[GW (G0W0@PBEsol)] SrCu6F8 (R-3), +2.25% (0001) biaxial strain: theoretical smallest direct gap = 1.467 eV
[HSE06+D3] urea (CH4N2O) (P-421m), pressurized to 4 GPa: lattice constant a = 5.174 Å, lattice constant c = 4.589 Å, density = 1.623 g/cm³, mean distance to the nearest neighbour = 1.075 Å, shortest distance from O to its first shell of neighbours = 1.270 Å, longest distance from O to its first shell of neighbours = 1.270 Å [measured: CH4N2O (P-421m) at ambient pressure: a = 5.578, c = 4.686 Å (293 K, diffraction)]
[r²SCAN] GdO2 (C2/m): net magnetic moment = 2.33 μB per atom
[WC] ScIrCoGe (F-43m), pressurized to 20 GPa: theoretical band gap = 0.00 eV